alpha-YDS (space group P-1, #2) (uniaxial [001] strain of +1%, laterally clamped) was studied in hybrid DFT (HSE06), where its calculated minimum vertical band gap equals 6.643 eV.
PbBe3S3Se (space group Pmm2) was studied in TASK, where its calculated minimum vertical band gap equals 1.808 eV.
Cu4Sc4Se7S (space group Imm2) (on the lattice of Cu4In4Se7S) was studied in Hartree-Fock, where its calculated minimum vertical band gap equals 8.759 eV.
CoLiC4O4 (space group P-43m, #215) (at a pressure of 4 GPa) was studied in DFT (r2SCAN), where its calculated minimum vertical band gap equals 4.499 eV.
Au2BaP4 (space group Fddd, #70) (at a pressure of 2 GPa) was studied in hybrid DFT (HSE06), where its calculated minimum vertical band gap equals 1.181 eV.
Within DFT (r2SCAN), ZrSrN2 (space group I-42d, #122) (at a pressure of 1.5 GPa) is found to have a calculated minimum vertical band gap of 2.958 eV.
ordered GeSe0.25Te0.75 (space group Pm, #6) (+1.6% strain applied along the [100] axis) was studied in GW (G₀W₀@HSE06), where its calculated minimum vertical band gap equals 0.479 eV.
Within DFT (PBEsol), BaCa5O6 (space group C2/m) (+3% biaxial strain in the (001) plane, other dimensions held) is found to have a calculated minimum vertical band gap of 3.218 eV.
Sr2ScTaO6 (space group P4/mmm) was studied in HSE03, where its calculated minimum vertical band gap equals 2.580 eV.
Within DFT (r2SCAN), Ti4Sn3SrO12 (space group Amm2, #38) (-0.5% strain applied along the [010] axis) is found to have a calculated minimum vertical band gap of 1.541 eV.
Within rVV10, C8H12S4 (space group P-1, #2) (at a pressure of 3 GPa) is found to have a calculated minimum vertical band gap of 1.350 eV.
Within DFT (r2SCAN), KAgO2 (space group C2/c) is found to have a calculated minimum vertical band gap of 1.793 eV.
orthorhombic inverse perovskite Sr3SiO was studied in TASK, where its calculated minimum vertical band gap equals 1.167 eV. As measured, Sr3SiO (Pnma) has a band gap of 0.84 eV (powder, diffuse reflectance).
SbN9 (space group R-3) (at 2 GPa) was studied in evGW0@r2SCAN, where its calculated minimum vertical band gap equals 4.793 eV and its median photon energy of the optical transitions equals 7.971 eV.
ordered BeS0.5Se0.5 (space group I-42d, #122) (ε_biax = -1% in the (100) plane) was studied in DD-RSH-CAM, where its calculated minimum vertical band gap equals 4.009 eV.
Within hybrid DFT (HSE06), PbSnO3 (lead metastannate) (space group I4/mcm, #140) (+1.5% (001) biaxial strain, out-of-plane dimension fixed) is found to have a calculated minimum vertical band gap of 3.270 eV, a ΔE vs. the undeformed cell of 6.198 meV/atom and a mean in-plane normal stress in the tension-positive convention of 5.122 GPa. In experiments on unstrained PbSnO3 (Fd-3m), the band gap is 2.8 eV (powder, UV-vis diffuse reflectance).